{"formula": "rocksalt CaO", "xc": "r2SCAN+D3(BJ)-ATM", "cell volume per atom [A^3/atom]": 13.6, "experiment": "volume 13.92 Å³/atom (298 K, diffraction)"}
{"formula": "Ca1 O3 W1", "sg": "Pm3̄m", "xc": "PET-OMat-S (machine-learned potential)", "cell volume per atom [A^3/atom]": 13.5}
{"formula": "Al3AsSb2", "sg": "P3m1", "xc": "r2SCAN+rVV10", "cell volume per atom [A^3/atom]": 27.1}
{"formula": "Al1 B3 Ga2 N6", "sg": "Amm2", "case": "at 1.5 GPa", "xc": "PET-MAD-S 1.6+D3(BJ) (machine-learned potential)", "cell volume per atom [A^3/atom]": 11.2}
{"formula": "In1 O6 Sb1 Sr2", "sg": "P4/mmm", "xc": "PBE+D3(BJ)", "cell volume per atom [A^3/atom]": 14.2}
{"formula": "O5 Ta2", "sg": "Pmm2", "case": "(100) in-plane biaxial strain of +2%", "xc": "PBE", "cell volume per atom [A^3/atom]": 13.2, "experiment": "unstrained O5 Ta2 (Pmmm): volume 12.73 Å³/atom (diffraction)"}
{"formula": "ordered PtS₁.₄Se₀.₆", "sg": "P3m1", "case": "ε_[11̄00] = -0.8%, uniaxial", "xc": "rev-vdW-DF2", "cell volume per atom [A^3/atom]": 19.0}
{"formula": "Ge4 Pt1 Ti3", "sg": "Pm", "xc": "PBEsol", "cell volume per atom [A^3/atom]": 15.9}
{"formula": "zinc-blende AlP", "sg": "F-43m", "case": "-1% biaxial strain in the (110) plane", "xc": "PBE", "cell volume per atom [A^3/atom]": 20.6}
{"formula": "ordered CdS₀.₅Se₀.₅", "sg": "R3̄m", "xc": "PBE", "cell volume per atom [A^3/atom]": 22.3}
{"formula": "Ag1 Co2 Ni1", "sg": "I4/mmm", "xc": "PBEsol", "cell volume per atom [A^3/atom]": 12.0}
{"formula": "Al2 Se1 Te2", "sg": "R3̄m", "xc": "PBE+D3(BJ)", "cell volume per atom [A^3/atom]": 24.6}